Computed values

Within PET-MAD-S 1.6 (machine-learned potential), Ga4N2PAs in No. 111 is found to have a κl,avg (300 K) of 26.46 W/m·K, an in-plane (⊥ c) lattice thermal conductivity at room temperature of 26.08 W/m·K, a c-axis lattice thermal conductivity at room temperature of 27.23 W/m·K and a mean κ_lat of the monoisotopic crystal at room temperature of 26.95 W/m·K.
Experimentally, SnS2 (P-3m1) has a thermal conductivity of 3.45 W/(m K) (nanostructure, 16 nm, in the basal plane, 295 K, microfabricated thermoelectric measurement platform). Within r2SCAN+D3(BJ), 4H-SnS2 in No. 186 is found to have a κl,avg (300 K) of 10.91 W/m·K, an in-plane (⊥ c) lattice thermal conductivity at room temperature of 15.36 W/m·K, a c-axis lattice thermal conductivity at room temperature of 2.017 W/m·K and a mean κ_lat of the monoisotopic crystal at room temperature of 11.16 W/m·K.
AlGa2Sb3 in No. 119 was studied in PET-OMat-S (machine-learned potential), where its κl,avg (300 K) equals 27.68 W/m·K, its in-plane (⊥ c) lattice thermal conductivity at room temperature equals 29.58 W/m·K and its mean κ_lat of the monoisotopic crystal at room temperature equals 28.12 W/m·K.
cristobalite-type PNO in No. 24 was studied in PBEsol (remark: doubtful: two programs disagree under PBEsol), where its κl,avg (300 K) equals 48.77 W/m·K and its mean κ_lat of the monoisotopic crystal at room temperature equals 48.83 W/m·K.
Within PET-OMat-S (machine-learned potential), Be5Se2Te3 in No. 119 (under 6 GPa pressure) is found to have a κl,avg (300 K) of 46.55 W/m·K, an in-plane (⊥ c) lattice thermal conductivity at room temperature of 54.55 W/m·K and a mean κ_lat of the monoisotopic crystal at room temperature of 64.18 W/m·K.
Experimentally, ZnS (F-43m) has a thermal conductivity of 26.4 W/(m K) (zincblende, 273 K, natural mineral). Within PBEsol, zincblende ZnS is found to have a κl,avg (300 K) of 41.84 W/m·K and a mean κ_lat of the monoisotopic crystal at room temperature of 48.63 W/m·K.
Within PET-MAD-S 1.6 (machine-learned potential), ZnCdMgO3 in No. 156 ((0001) plane strained biaxially by -1.5%) is found to have a κl,avg (300 K) of 18.24 W/m·K, an in-plane (⊥ c) lattice thermal conductivity at room temperature of 22.88 W/m·K, a c-axis lattice thermal conductivity at room temperature of 8.964 W/m·K and a mean κ_lat of the monoisotopic crystal at room temperature of 19.53 W/m·K.
In the lab, AlSb (F-43m) shows a thermal conductivity of 60 W/(m K) (sphalerite, 300 K). AlSb in No. 216 was studied in r2SCAN, where its κl,avg (300 K) equals 62.30 W/m·K and its mean κ_lat of the monoisotopic crystal at room temperature equals 65.97 W/m·K.
Within PET-OMAD-S (machine-learned potential), BaZnO2 in R-3m (at 1 GPa) is found to have a κl,avg (300 K) of 7.148 W/m·K, an in-plane (⊥ c) lattice thermal conductivity at room temperature of 6.517 W/m·K, a c-axis lattice thermal conductivity at room temperature of 8.409 W/m·K and a mean κ_lat of the monoisotopic crystal at room temperature of 7.198 W/m·K.
Measurements on ZrS2 (P-3m1) find a thermal conductivity of 2.22 W/(m K). Within PET-OMat-S (machine-learned potential), ZrS2 in No. 87 is found to have a κl,avg (300 K) of 2.232 W/m·K, an in-plane (⊥ c) lattice thermal conductivity at room temperature of 1.417 W/m·K, a c-axis lattice thermal conductivity at room temperature of 3.861 W/m·K and a mean κ_lat of the monoisotopic crystal at room temperature of 2.240 W/m·K.
Within PBEsol, CaCN2 in No. 166 (remark: doubtful: two programs disagree under PBEsol) is found to have a κl,avg (300 K) of 16.16 W/m·K, an in-plane (⊥ c) lattice thermal conductivity at room temperature of 15.78 W/m·K, a c-axis lattice thermal conductivity at room temperature of 16.93 W/m·K and a mean κ_lat of the monoisotopic crystal at room temperature of 16.39 W/m·K.
Within PBEsol, In2CO in No. 115 (remark: doubtful: two programs disagree under PBEsol) is found to have a κl,avg (300 K) of 41.62 W/m·K, a c-axis lattice thermal conductivity at room temperature of 31.68 W/m·K and a mean κ_lat of the monoisotopic crystal at room temperature of 41.94 W/m·K.
Within PET-OMat-S (machine-learned potential), cooperite (PtS) (under 6 GPa pressure) is found to have a κl,avg (300 K) of 60.24 W/m·K, an in-plane (⊥ c) lattice thermal conductivity at room temperature of 59.19 W/m·K, a c-axis lattice thermal conductivity at room temperature of 62.34 W/m·K and a mean κ_lat of the monoisotopic crystal at room temperature of 62.90 W/m·K.
SiSn in No. 187 ((0001) plane strained biaxially by -2%) was studied in PET-OMAD-S (machine-learned potential), where its κl,avg (300 K) equals 25.95 W/m·K, its in-plane (⊥ c) lattice thermal conductivity at room temperature equals 29.03 W/m·K, its c-axis lattice thermal conductivity at room temperature equals 19.79 W/m·K and its mean κ_lat of the monoisotopic crystal at room temperature equals 28.80 W/m·K.
Within PET-OMAD-S+D3(BJ) (machine-learned potential), Ga5As3Sb2 in No. 119 is found to have a κl,avg (300 K) of 15.08 W/m·K, an in-plane (⊥ c) lattice thermal conductivity at room temperature of 17.37 W/m·K and a mean κ_lat of the monoisotopic crystal at room temperature of 15.29 W/m·K.
Within PET-OMat-S (machine-learned potential), B20 RuGe in No. 198 ((111) plane strained biaxially by +1.5%) is found to have a κl,avg (300 K) of 4.252 W/m·K, an in-plane (⊥ c) lattice thermal conductivity at room temperature of 4.187 W/m·K, a c-axis lattice thermal conductivity at room temperature of 4.382 W/m·K and a mean κ_lat of the monoisotopic crystal at room temperature of 4.325 W/m·K.
Within r2SCAN, Ca2NaSbO in No. 123 is found to have a κl,avg (300 K) of 5.527 W/m·K, an in-plane (⊥ c) lattice thermal conductivity at room temperature of 5.780 W/m·K, a c-axis lattice thermal conductivity at room temperature of 5.021 W/m·K and a mean κ_lat of the monoisotopic crystal at room temperature of 5.588 W/m·K.
In experiments on BeO (alpha, P63mc) at ambient pressure, the thermal conductivity is 2.72 W/(cm K) (300 K). zincblende BeO (under 8 GPa pressure) was studied in PBEsol, where its κl,avg (300 K) equals 485.1 W/m·K and its mean κ_lat of the monoisotopic crystal at room temperature equals 496.5 W/m·K.
2H-CuScO2 in No. 194 (shear strain of +2.25% between the [0001] and [11-20] directions) was studied in PET-OMAD-S (machine-learned potential) (remark: doubtful: differences from other cells or methods may come from unequal k-meshes, smearings or other settings), where its κl,avg (300 K) equals 9.014 W/m·K, its in-plane (⊥ c) lattice thermal conductivity at room temperature equals 9.754 W/m·K, its c-axis lattice thermal conductivity at room temperature equals 7.533 W/m·K and its mean κ_lat of the monoisotopic crystal at room temperature equals 9.073 W/m·K.
Within r2SCAN, ZnMgO2 in No. 141 (under 2.5 GPa pressure) is found to have a κl,avg (300 K) of 18.64 W/m·K, an in-plane (⊥ c) lattice thermal conductivity at room temperature of 19.28 W/m·K, a c-axis lattice thermal conductivity at room temperature of 17.36 W/m·K and a mean κ_lat of the monoisotopic crystal at room temperature of 18.94 W/m·K.
Measurements on Bi2Mg2Ca (P-3m1) find a thermal conductivity of 2.91 W/(m K) (polycrystal, 295 K, less the electrons' part, measured total less Wiedemann-Franz electronic part) and a thermal conductivity of 2.9 W/(m K) (polycrystal, 302 K, less the electrons' part). Within r2SCAN, Bi2Mg2Ca in No. 164 is found to have a κl,avg (300 K) of 4.687 W/m·K, an in-plane (⊥ c) lattice thermal conductivity at room temperature of 4.708 W/m·K, a c-axis lattice thermal conductivity at room temperature of 4.644 W/m·K and a mean κ_lat of the monoisotopic crystal at room temperature of 4.715 W/m·K.
Li4K2AsSb in No. 25 was studied in PET-MAD-S 1.6 (machine-learned potential) (remark: doubtful), where its κl,avg (300 K) equals 1.887 W/m·K and its mean κ_lat of the monoisotopic crystal at room temperature equals 1.905 W/m·K.
Within PBEsol, SnIn6ZnN8 in No. 111 (remark: doubtful) is found to have a κl,avg (300 K) of 48.92 W/m·K, an in-plane (⊥ c) lattice thermal conductivity at room temperature of 50.26 W/m·K, a c-axis lattice thermal conductivity at room temperature of 46.25 W/m·K and a mean κ_lat of the monoisotopic crystal at room temperature of 50.75 W/m·K.
AlGa2BP4 in No. 160 was studied in PET-MAD-S 1.6 (machine-learned potential), where its κl,avg (300 K) equals 24.84 W/m·K, its in-plane (⊥ c) lattice thermal conductivity at room temperature equals 27.75 W/m·K, its c-axis lattice thermal conductivity at room temperature equals 19.03 W/m·K and its mean κ_lat of the monoisotopic crystal at room temperature equals 25.58 W/m·K.